How well do first-principles methods describe C18S2F10 (P-1)?

Volume: lab: 12.09 Å³/atom (90 K, diffraction) | calculated: r2SCAN+D4 12.13 Å³/atom; r2SCAN+rVV10 11.8 Å³/atom